G0W0@PBE run on CuP2 [P21/c], on the r2SCAN structure finished: calculated VBM–CBM gap = 1.37 eV [experiment: band gap = 1.51 eV (optical absorption edge at room temperature)]
GW (G0W0@r2SCAN) run on tetragonal Cu2BiLaO2S2 [P4mm] finished: calculated VBM–CBM gap = 1.41 eV
hybrid DFT (HSE06) run on cubic Rh2La2O7 [Fd-3m] finished: calculated VBM–CBM gap = 0.68 eV
hybrid DFT (HSE06) run on Cs2Hg2NiBr8 [C2/m] finished: calculated VBM–CBM gap = 2.96 eV
GW (G0W0@HSE06) run on monoclinic HfCu2Te3 [C2/m] finished: calculated VBM–CBM gap = 0.73 eV
GW (G0W0@r2SCAN) run on monoclinic SnCdAg2SeS3 [Cm] finished: calculated VBM–CBM gap = 1.29 eV
G0W0@HSE06 run on tetragonal LaOBr [P4/nmm], r2SCAN-optimized structure finished: calculated VBM–CBM gap = 6.56 eV [experiment: optical gap = 5.35 eV (powder, diffuse reflectance edge)]
GW (G0W0@r2SCAN) run on wurtzstannite ZnCu2SiSe4 finished: calculated VBM–CBM gap = 1.77 eV [experiment: band gap = 2.2 eV (orthorhombic, wurtzite-derived)]
hybrid DFT (HSE06) run on monoclinic CrO2F2 [C2/m] finished: calculated VBM–CBM gap = 2.73 eV
GW (G0W0@r2SCAN) run on tetragonal In5CuSe4S4 [P-42m] finished: calculated VBM–CBM gap = 1.29 eV [experiment: In5CuSe4S4 (phase not stated): band gap = 1.3 eV (film, spray pyrolysis)]
hybrid DFT (HSE06) run on monoclinic VDyO3 [P21/c] (remark: 4f levels left out) finished: calculated VBM–CBM gap = 2.79 eV
hybrid DFT (HSE06) run on rhombohedral FeMg3O6 [R-3] finished: calculated VBM–CBM gap = 0.21 eV
hybrid DFT (HSE06) run on orthorhombic NbCa5N4F2 [Amm2] finished: calculated VBM–CBM gap = 0.99 eV
hybrid DFT (HSE06) run on monoclinic Mn2NiBi3O9 [C2/c] finished: calculated VBM–CBM gap = 0.19 eV
hybrid DFT (HSE06) run on CsK2(O2)3 [P6/mmm] finished: calculated VBM–CBM gap = 1.99 eV
G0W0@r2SCAN, plus r2SCAN's shift by spin-orbit coupling run on BiVO2(SeO3)2 [P21/c], on the r2SCAN structure finished: calculated VBM–CBM gap = 3.99 eV
hybrid DFT (HSE06) run on cubic OsLaRb2O6 [Fm-3m] finished: calculated VBM–CBM gap = 0.79 eV
GW (G0W0@r2SCAN) run on monoclinic ordered CuGaTe0.5S1.5 [C2] finished: calculated VBM–CBM gap = 1.76 eV
hybrid DFT (HSE06) run on tetragonal WPaFe2O8 [I-4m2] finished: calculated VBM–CBM gap = 1.32 eV
GW (G0W0@r2SCAN) run on trigonal ordered CuGa0.5Al0.5O2 [P-3m1] finished: calculated VBM–CBM gap = 2.91 eV [experiment: CuGa0.5Al0.5O2 (alloy, R-3m): band gap = 2.84 eV (optical absorption)]
hybrid DFT (HSE06) run on monoclinic CuO [C2/c] finished: calculated VBM–CBM gap = 2.61 eV
DFT (r2SCAN) run on orthorhombic Al2Y3Si2 [Immm] finished: calculated VBM–CBM gap = 0.00 eV
GW (G0W0@r2SCAN) run on Bi3CuO6 [P2/m] finished: calculated VBM–CBM gap = 1.34 eV
hybrid DFT (HSE06) run on CsPbFe2Cl8 [P-1] finished: calculated VBM–CBM gap = 0.43 eV